{"formula": "MoV", "sg": "Pm-3m", "xc": "HSE06", "bulk modulus [GPa]": 252}
{"formula": "HfV2S2Se4", "sg": "P3m1", "xc": "rVV10", "remark": "without LO-TO splitting", "highest Γ-point phonon frequency [1/cm]": 325}
{"formula": "ordered HfTe0.5Se0.5S4", "sg": "P-1", "xc": "SevenNet-l3i5+D3(BJ) (machine-learned potential)", "bulk modulus [GPa]": 44}
{"formula": "KIF6", "sg": "R-3", "xc": "HSE06", "calculated minimum direct band gap [eV]": 5.209}
{"formula": "BaSrAgAuO4", "sg": "P-1", "xc": "HSE06", "volume per atom [Å3/atom]": 16.8}
{"formula": "TaSi3CGe3", "sg": "R3m", "xc": "MACE-MPA-0 (machine-learned potential)", "E_form [eV/atom]": 0.17}
{"formula": "Ba2CdH6", "sg": "Fm-3m", "xc": "r2SCAN+D3(BJ)", "remark": "without LO-TO splitting", "highest Γ-point phonon frequency [1/cm]": 1245}
{"formula": "delafossite YCuO2", "sg": "R-3m", "xc": "PBEsol", "lowest zone-centre optic mode frequency (negative when imaginary) [1/cm]": 122.5, "lattice thermal conductivity at 300 K, averaged over x, y and z [W/m-K]": 15.87, "in-plane (⊥ c) lattice thermal conductivity at 300 K [W/m-K]": 14.98, "orientation-averaged phonon thermal conductivity at 300 K for isotopically pure material [W/m-K]": 16.07}
{"formula": "Ba2CdC3N6", "sg": "C2/m", "xc": "PET-MAD-S 1.6 (machine-learned potential)", "remark": "doubtful: the cell and its end members may not have kept one structure", "mixing energy relative to CdCN2 and BaCN2 in the R-3m structure [meV atom⁻¹]": 29.80}
{"formula": "InGa2AlSb4", "sg": "P-42m", "case": "+2% biaxial strain in the (001) plane, other dimensions held", "xc": "optB88-vdW", "energy relative to the unstrained structure [meV atom⁻¹]": 7.222, "mean in-plane normal stress in the tension-positive convention [GPa]": 1.738}
{"formula": "ordered Ba0.2Sr0.6Ca0.2O", "sg": "Cm", "xc": "PBEsol", "bulk modulus [GPa]": 91}
{"formula": "Zn3As2O8", "sg": "P-1", "xc": "r2SCAN", "CBM effective mass [m₀]": 0.33}
{"formula": "ordered In0.25Ga0.75P0.75Sb0.25", "sg": "Pm", "case": "[010]–[100] shear strain: +4.5%", "xc": "PBEsol", "remark": "without LO-TO splitting", "highest Γ-point phonon frequency [1/cm]": 342}
{"formula": "BaIrRhC2", "sg": "I-4m2", "case": "lattice fixed to that of BaIrRhB2", "xc": "r2SCAN", "density of electronic states g(E) within roughly 0.2 eV on either side of the Fermi level [states/eV per atom]": 0.277, "direction-averaged Drude plasma frequency [eV]": 2.297, "ω_p (basal plane) [eV]": 2.210, "c-axis unscreened plasma energy [eV]": 2.462, "⟨ρλ⟩ (orientational average) [10⁻¹⁶ Ω m²]": 39.88, "ρλ perpendicular to the c-axis [10⁻¹⁶ Ω m²]": 47.16}
{"formula": "Au5Sn", "sg": "R32", "xc": "r2SCAN", "volume per atom [Å3/atom]": 18.4, "experimental value": "volume 17.88 Å³/atom (diffraction)"}
{"formula": "RbSbTe2", "sg": "R3m", "xc": "OFR2", "calculated minimum direct band gap [eV]": 1.303}
{"formula": "RbNa2CuS2", "sg": "I4/mmm", "xc": "PBEsol", "remark": "without LO-TO splitting", "highest Γ-point phonon frequency [1/cm]": 434}
{"formula": "NiCu2", "sg": "I4/mmm", "case": "ε_[110] = -1.6%, uniaxial", "xc": "r2SCAN", "remark": "without LO-TO splitting", "highest Γ-point phonon frequency [1/cm]": 258}
{"formula": "Cd4SnTe5", "sg": "R-3m", "xc": "r2SCAN+rVV10", "density of electronic states g(E) within roughly 0.2 eV on either side of the Fermi level [states/eV per atom]": 0.166}
{"formula": "Pt2AgSn", "sg": "Fm-3m", "xc": "r2SCAN-L", "volume per atom [Å3/atom]": 17.3}
{"formula": "YTiIr2Al", "sg": "I-4m2", "xc": "r2SCAN+SOC", "density of electronic states g(E) within roughly 0.2 eV on either side of the Fermi level [states/eV per atom]": 0.645}
{"formula": "SrRuO3", "sg": "Imma", "xc": "r2SCAN+D3(BJ)-ATM", "volume per atom [Å3/atom]": 12.1, "experimental value": "SrRuO3 (Pnma): volume 12.08 Å³/atom (diffraction)"}
{"formula": "Li4AgBr5", "sg": "R3m", "xc": "PBEsol", "volume per atom [Å3/atom]": 25.4}
{"formula": "GeSi6C", "sg": "P3m1", "xc": "r2SCAN+SOC", "volume per atom [Å3/atom]": 18.0}